{"compound": "cubic MnV", "space_group": "Pm-3m, no. 221", "method": "PBE", "ρ_calc [g/cm³]": 7.43, "ΔE vs. competing phases [meV/atom]": -167, "cohesive energy of the solid [eV/atom]": 4.92, "electronic DOS g(EF) [per eV per atom]": 0.30}
{"compound": "monoclinic CsO6ReSr2", "space_group": "P21, no. 4", "method": "r2SCAN", "enthalpy of formation [eV/atom]": -2.48}
{"compound": "Fe4IrAl8", "space_group": "I4/mmm", "system": "u: 6.6, double counting: fixed, kelvin: 600", "method": "PBEsol+DMFT at 600 K with U = 6.6 eV and a fixed double counting, paramagnetic", "Eg (DMFT, paramagnetic) [eV]": 0.0, "DFT+DMFT mass enhancement factor": 1.3, "DMFT Sommerfeld coefficient per mole of formula units [mJ/(mol K²)]": 8.5, "largest long-lived local moment of the paramagnet along a single axis from dynamical mean-field theory [Bohr magnetons]": 0.2, "largest single-axis instantaneous local moment from dynamical mean-field theory [Bohr magnetons]": 1.61}
{"compound": "rhombohedral Be3Cu", "space_group": "R3m, no. 160", "method": "PBE", "enthalpy of formation [eV/atom]": -0.11}
{"compound": "monoclinic La2LiO6Rh", "space_group": "P21/c, no. 14", "method": "r2SCAN", "spin polarisation of the current along its most favourable direction [%]": 0.0, "max. AM spin splitting [eV]": 0.00, "avg. altermagnetic splitting ΔE_avg [eV]": 0.000, "altermagnetic (AM) stabilisation energy ΔE = min(E_non-AM) − min(EAM) [meV per magnetic atom]": -29.5}
{"compound": "cubic GaPt2Sc", "space_group": "Fm-3m, no. 225", "system": "spin-restricted", "method": "r2SCAN", "mean atomic volume [Å^3/atom]": 16.1}
{"compound": "orthorhombic CuRb2Sb", "space_group": "Cmme, no. 67", "method": "HSEsol", "enthalpy of formation [eV/atom]": -0.31}
{"compound": "orthorhombic GaMnO5Sr2", "space_group": "Cmc21, no. 36", "method": "r2SCAN", "ρ_calc [g/cm³]": 5.16, "ΔE vs. competing phases [meV/atom]": 45, "cohesive energy of the solid [eV/atom]": 5.23}
{"compound": "rhombohedral CoF6Zr", "space_group": "R-3m, no. 166", "method": "r2SCAN+U", "maximum local moment m_max [Bohr magnetons]": 2.66, "μ0M [T]": 0.00, "energy advantage of parallel spin alignment over the best alternative arrangement [meV per magnetic atom]": -1}
{"compound": "orthorhombic LiMnO2", "space_group": "Pnma, no. 62", "experiment": "LiMnO2 (Pmmn): ordered moment = 3.69 μB (for Mn, 11 K, neutron powder diffraction)", "method": "r2SCAN+U+rVV10", "maximum local moment m_max [Bohr magnetons]": 3.29, "μ0M [T]": 0.00, "energy advantage of parallel spin alignment over the best alternative arrangement [meV per magnetic atom]": -48.5}
{"compound": "tetragonal HfO6TaV", "space_group": "P42nm, no. 102", "method": "PBE", "enthalpy of formation [eV/atom]": -2.85}
{"compound": "LaMg5P4", "space_group": "P-3m1", "method": "r2SCAN", "enthalpy of formation [eV/atom]": -0.97}
{"compound": "cubic Cl6CrCs2Na", "space_group": "Fm-3m, no. 225", "system": "double counting: following, kelvin: 600", "method": "PBEsol+DMFT at 600 K", "DMFT lasting moment m averaged over the Cr sites [Bohr magnetons]": 3.0}
{"compound": "hexagonal Mg2Ni", "experiment": "volume = 17.25 Å³/atom (diffraction)", "method": "PBE", "mean atomic volume [Å^3/atom]": 17.2}
{"compound": "KAlTe2", "space_group": "I-4m2", "method": "HSEsol", "computed bandgap [eV]": 1.94}
{"compound": "orthorhombic NaRhTl2", "space_group": "Cmcm, no. 63", "method": "r2SCAN", "enthalpy of formation [eV/atom]": -0.07}
{"compound": "orthorhombic KO6OsSrTi", "space_group": "Fddd, no. 70", "method": "HSE06", "mean atomic volume [Å^3/atom]": 11.9}
{"compound": "hexagonal BeMnNb", "space_group": "P-62m, no. 189", "method": "r2SCAN", "enthalpy of formation [eV/atom]": -0.16}
{"compound": "monoclinic Cr3O5", "space_group": "C2/c, no. 15", "method": "r2SCAN+U", "magnetic moment [Bohr magnetons per atom]": 1.00}
{"compound": "BaBiO2Br", "space_group": "Cmmm", "method": "r2SCAN+rVV10", "enthalpy of formation [eV/atom]": -2.16}
{"compound": "Fe2O3", "space_group": "R-3m", "experiment": "Fe2O3 (R-3c): volume = 10.04 Å³/atom (diffraction)", "method": "r2SCAN+U", "mean atomic volume [Å^3/atom]": 10.9}
{"compound": "AgNiCl3", "space_group": "R3c", "method": "r2SCAN+U", "enthalpy of formation [eV/atom]": -0.81}
{"compound": "rhombohedral Ca3Sb2Se6Th3", "space_group": "R3, no. 146", "method": "HSE06", "computed bandgap [eV]": 0.88}
{"compound": "monoclinic Br6K2Pt", "space_group": "P21/c, no. 14", "experiment": "Br6K2Pt (Fm-3m): density = 4.66 g/cm³", "method": "HSEsol", "computed smallest direct band-gap energy Eg,dir [eV]": 2.47, "computed band gap including spin-orbit coupling [eV]": 2.43, "ρ_calc [g/cm³]": 4.60, "ΔE vs. competing phases [meV/atom]": -95}
{"compound": "cubic CeNpO4", "space_group": "Fd-3m, no. 227", "method": "r2SCAN+U", "computed smallest direct band-gap energy Eg,dir [eV]": 0.45}
{"compound": "orthorhombic RhSSbSe2", "space_group": "Pnma, no. 62", "method": "r2SCAN", "ρ_calc [g/cm³]": 6.14, "ΔE vs. competing phases [meV/atom]": 23, "cohesive energy of the solid [eV/atom]": 3.65}
{"compound": "orthorhombic Fe2GaMn", "space_group": "Cmcm, no. 63", "method": "r2SCAN", "magnetic moment [Bohr magnetons per atom]": 2.05}
{"compound": "orthorhombic MgP2Sr2", "space_group": "Ibam, no. 72", "method": "HSE06", "magnetic moment [Bohr magnetons per atom]": 0.00}
{"compound": "Pb2MgF6", "space_group": "P42/mnm", "method": "HSE06", "mean atomic volume [Å^3/atom]": 16.9}
{"compound": "rhombohedral C2CdEuO6", "space_group": "R-3, no. 148", "method": "r2SCAN", "remark": "the magnetic order is undecided", "magnetic moment [Bohr magnetons per atom]": 0.70}
{"compound": "hexagonal Pt3Rb2Se4", "space_group": "P6/mmm, no. 191", "method": "HSEsol", "computed smallest direct band-gap energy Eg,dir [eV]": 2.60, "ρ_calc [g/cm³]": 3.75, "ΔE vs. competing phases [meV/atom]": 35}
{"compound": "MgZn2BeTe4", "space_group": "I-4", "system": "start: r²SCAN", "method": "G₀W₀@r2SCAN", "smallest direct energy gap from single-shot GW with r²SCAN orbitals and eigenvalues [eV]": 3.31, "offset of the smallest direct gap above the band gap in G0W0 starting from r2SCAN [eV]": 0.00}